Calculated properties

Calculations on Ti3SiO8 in R-3 (fixed Sn3SiO8 cell) with DFT-PBEsol yield a mean nearest-neighbour (NN) spacing of 1.925 Å and an average distance from the Ti site to its 6 nearest neighbors of 2.080 Å. With DFT (r2SCAN), we obtain for BaSrHfZrO6 in P2/m (at 6 GPa) a first-shell O bond distance (max.) of 2.085 Å and a volumetric strain of -3.440 %. With PET-OMat-S (machine-learned potential), we obtain for Ni2GeSi in Pmm2 ((001) plane strained biaxially by +2%) a strain-induced change in total energy of 7.227 meV per atom and an average of the two in-plane principal stresses (tension taken as positive) of 4.513 GPa. Calculations on potassium hexafluoroplatinate(IV) (K2PtF6) in P-3m1 with HSE06@PBE yield a theoretical Eg^dir of 4.762 eV. With DFT (LDA), we obtain for hafnium niobium nitride (Hf2Nb3N5) in I4/mmm a cell volume per atom of 10.7 A^3/atom. Calculations on tantalum titanium nitride (TaTiN2) in P-6m2 with PET-OMAD-S (machine-learned potential) yield an elastic stiffness constant C44 of 140.6 GPa, a Poisson's ratio (Hill) of 0.238, a longitudinal wave velocity of the polycrystalline aggregate of 6.964 km/s, a polycrystalline transverse sound velocity of 4.084 km/s and a θD^el of 624.0 K. With DFT-PBE, we obtain for HfTi2NbO8 in Cmmm a max. atomic spin moment ms of 0.069 μB. With DFT-PBEsol, we obtain for potassium sodium niobate (KNaNb2O6) in R3 a CBM effective mass of 0.66 mₑ. Calculations on In3AlN2As2 in R3m with DFT-PBE yield a DOS near EF (about ±0.2 eV) of 0.093 states/eV per atom. With DFT (r2SCAN), we obtain for CdBe3SeTe3 in Pmm2 (remark: doubtful: it includes the strain energy of another functional's geometry) a formation energy of -0.53 eV atom⁻¹. Calculations on Sn3SiO8 in Cmmm (under uniaxial strain of +3% in the [001] direction, other dimensions fixed) with rigid-ion Morse (force field) yield a strain-induced change in total energy of 13.48 meV per atom and a uniaxial stress (tension positive) of 12.65 GPa. With DFT-PBE, we obtain for Hf2Zr3O10 in I4/mmm (+2% biaxial strain in the (001) plane) a cell volume per atom of 11.4 A^3/atom. Calculations on platinum monobismuthide (PtBi) in P63/mmc (fixed PtSn cell) with DFT-PBEsol yield a bulk resistivity × MFP, basal plane of 8.723 10⁻¹⁶ Ω m² and a ρ0 × λ (∥ c) of 11.28 10⁻¹⁶ Ω m². With PET-MAD-S 1.6 (machine-learned potential), we obtain for Ga4PN3 in P-43m (remark: without LO-TO splitting) a highest optical phonon frequency at Γ of 567 1/cm. Calculations on SbOCl3 in P42/mnm (under an applied pressure of 1.5 GPa) with HSEsol yield a theoretical Eg^dir of 2.930 eV. Calculations on scandium yttrium nitride (ScY2N3) in P-3m1 (fixed GdY2N3 cell) with DFT-PBEsol yield an elastic stiffness constant C44 of 94.61 GPa, a Poisson's ratio (Hill) of 0.172, a longitudinal wave velocity of the polycrystalline aggregate of 7.140 km/s, a polycrystalline transverse sound velocity of 4.495 km/s and a θD^el of 603.9 K. Calculations on Zn2SnGeO6 in R3 with SevenNet-l3i5 (machine-learned potential) yield an elastic stiffness constant C44 of 71.92 GPa, a Poisson's ratio (Hill) of 0.307, a longitudinal wave velocity of the polycrystalline aggregate of 6.665 km/s, a polycrystalline transverse sound velocity of 3.517 km/s and a θD^el of 528.7 K. Calculations on TaHg3 in Pm-3m with DFT (r2SCAN) yield a lowest optical phonon frequency at Γ (imaginary shown as negative) of 64.54 1/cm. Calculations on barium manganese vanadium oxide (Ba2MnVO6) in Pmm2 with DFT (r2SCAN) yield a DOS near EF (about ±0.2 eV) of 0.058 states/eV per atom, a spin polarization ratio near the Fermi energy of 100 % and a max. atomic spin moment ms of 3.312 μB. Calculations on FePt2Ni4 intermetallic in R-3m ((0001) plane strained biaxially by -2.4%) with PET-OMat-S (machine-learned potential) yield a cell volume per atom of 12.0 A^3/atom. Calculations on TiCu2Al intermetallic in P4/mmm with DFT-PBEsol yield a DOS near EF (about ±0.2 eV) of 0.880 states/eV per atom and an average band velocity magnitude at EF of 3.324 10⁵ m/s. With DFT (r2SCAN), we obtain for CrNbS2O10 in P4 (remark: doubtful: the cells may be in different spin or electronic states, so their differences needn't come from the stated change) a magnetization M of 0.16 μB/atom. With DFT-PBEsol, we obtain for SnCdS2 in P4/mmm (+3% uniaxial strain along [100], other dimensions held) a lowest optical phonon frequency at Γ (imaginary shown as negative) of 37.24 1/cm. Calculations on VSbO5 in Amm2 ([001]–[010] shear strain: +4.5%) with DFT-PBE yield a theoretical Eg^dir of 1.336 eV. Calculations on PtNiSi in F-43m with DFT-PBEsol yield an elastic stiffness constant C44 of 61.68 GPa. Calculations on PbIrPAs in P3m1 ((0001) plane strained biaxially by -2%) with DFT (r2SCAN) yield a (0001) out-of-plane strain of 0.688 %. With DFT-PBE, we obtain for AuCu5Sn6 in C2/m a minimum distance from Cu to its nearest neighbors of 2.527 Å and a first-shell Cu bond distance (max.) of 2.819 Å. With MACE-MPA-0 (machine-learned potential), we obtain for PtMg2 in Fm-3m a formation energy of -0.63 eV atom⁻¹. In experiments on PtMg2 (I4/mcm), the formation enthalpy is -196 kJ/mol (at 298 K, by solution calorimetry). With DFT (r2SCAN), we obtain for Sc2GaP3 in P-6m2 a formation energy of -0.94 eV atom⁻¹. With PET-OMat-S (machine-learned potential), we obtain for silver copper chloride (AgCuCl2) in R-3m a lowest optical phonon frequency at Γ (imaginary shown as negative) of -46.16 1/cm. With DFT-PBE, we obtain for indium bismuthide (InBi) in R-3m a cell volume per atom of 30.2 A^3/atom. When InBi (P4/nmm) is measured, the volume is 29.88 Å³/atom (diffraction). Calculations on half-Heusler HfNiSi with DFT-PBEsol yield a lowest optical phonon frequency at Γ (imaginary shown as negative) of 244.1 1/cm.